Computed values

1. Cs2H6LuRb in Fm-3m, No. 225: PBEsol ΔSCF, scaled to measurement estimated lowest 4f→5d absorption energy of Ce³⁺ 2.23 eV
2. C4S14Sc3Ta8Tl2 in P-3, No. 147: r²SCAN density 6.00 g cm⁻³, energy above the convex hull of competing phases 79 meV/atom, atomization energy per atom 6.12 eV per atom, total density of states (TDOS) at EF 0.36 per eV per atom
3. Ba5Bi3Ni(11-22) surface in P63/mcm, No. 193: r²SCAN surface energy σ 0.4 J/m^2
4. Ta17Sb3Se4 in Cmm2: r²SCAN mean atomic volume 19 Å³/atom